Calculations on orthorhombic ordered Mg0.5Zn0.5F2 (space group Cmmm) with PBE yield a bulk modulus of 96 GPa. Calculations on a neutral monovacancy in cubic Ti (space group Fm-3m) (27-atom simulation cell) with PBE yield a density of states within about 0.4 eV of the Fermi level of 1.647 states/eV per atom. Calculations on a (11-20)-oriented surface of trigonal AlIn2PAs2 (space group P3m1) (4.2 Å thick film) with PBE yield a mean distance to the nearest neighbour of 2.479 Å, a distance between the film's outermost nuclei of 2.845 Å and a shortest distance between two atoms of 2.423 Å. With PBE, we obtain for a (11-20)-oriented surface of rhombohedral NaSbSSe (space group R3m) (6.1 Å thick film) an electron affinity of 4.00 eV. Calculations on a neutral native In interstitial in rhombohedral In2MgSe4 (space group R-3m) (28-atom simulation cell) with r2SCAN+rVV10 yield a computed widest gap near the Fermi level of 0.341 eV and a computed gap between filled and empty levels of 0.000 eV. With PBE, we obtain for a (100) film of GeSiN2O (about 10 Å thick (on the ordered crystal's own axes), with As for the outermost N) an electron affinity of 3.81 eV. With PBE, we obtain for a (100)-oriented surface of orthorhombic NiFeB2 (space group Pmn21) (6.1 Å thick film) (remark: doubtful) a surface energy of 2.97 J/m2. With r²SCAN, we obtain for a (110)-oriented surface of orthorhombic ordered Ge0.25Si0.75 (space group Cmcm) (H-terminated 19.0 Å slab) a distance between the film's outermost nuclei other than H of 16.56 Å and a shortest distance between two atoms other than H of 2.344 Å. Calculations on cubic Rb4ClF3 (space group Pm-3m) with PBE+D3 yield a formation energy of -2.69 eV/atom. With PBEsol, we obtain for a (110)-oriented surface of tetragonal Mo3Ta3N4 (space group P4mm) (8.5 Å thick film) a surface energy of 2.29 J/m2. With r²SCAN, we obtain for M-YTaO4 (space group C2/c) a computed band gap of 4.65 eV. Measurements on it find a band gap of 5.0 eV (transmittance). Calculations on TiMo2Co2Si3 (space group Cmcm) with SevenNet-l3i5 (machine-learned potential) yield a volume of 13.3 Å³/atom. Calculations on a (010)-oriented surface of orthorhombic ordered Sn0.5Ge0.5O2 (space group P21212) (10.2 Å thick film) with rigid-ion Morse (force field) yield a surface energy of 1.83 J/m2. With PET-OMat-S (machine-learned potential), we obtain for ilmenite-type NbNaO3 (space group R-3) a volume of 13.5 Å³/atom. Measurements on it find a volume of 12.83 Å³/atom (diffraction). Calculations on a (110)-oriented surface of monoclinic Sn4Ni3 (space group C2/m) (3.8 Å thick film) with PBEsol yield a density of states within about 0.2 eV of the Fermi level of 0.736 states/eV per atom. Calculations on rhombohedral ordered Cs0.25Rb1.75O (space group R3m) with PBEsol (remark: doubtful) yield a hole mass (harmonic mean over directions) of 4.453 m_e.